At the r2SCAN level, Rb2La2IrO7 (R-3c) shows a volume of 15.8 Å³/atom.

At the r²SCAN+rVV10 level, C10H10N2 (No. 43) shows a volume of 8.9 Å³/atom. As measured, C10H10N2 (Fdd2) has a volume of 9.37 Å³/atom (120 K, diffraction).

At the r²SCAN+rVV10 level, La3RhSe2 (No. 139) shows a volume of 27.8 Å³/atom.

At the r2SCAN level, CaLa4Y (No. 123) shows a volume of 38.2 Å³/atom.

At the r²SCAN+rVV10 level, LiHI3 (No. 2) shows a volume of 30.7 Å³/atom.

According to r2SCAN, NaInP2O7 (P21/c) has a volume of 12.7 Å³/atom. When NaInP2O7 (P21/c) is measured, the volume is 12.70 Å³/atom (293 K, diffraction).

According to r2SCAN, Na3RhTi2S6 (No. 12) has a volume of 18.1 Å³/atom.

At the r2SCAN level, FeAl3Si2 (No. 60) shows a volume of 14.2 Å³/atom.

According to r²SCAN+rVV10, AgPtH2Cl8 (No. 12) has a volume of 21.9 Å³/atom.

According to r2SCAN, BaAg6Al4 (P-6m2) has a volume of 19.7 Å³/atom.

According to r2SCAN, TlAc(BO3)2 (No. 15) has a volume of 13.1 Å³/atom.

At the r2SCAN level, KScH2As2O8 (C2/c) shows a volume of 13.8 Å³/atom. In experiments on it, the volume is 13.69 Å³/atom (293 K, diffraction).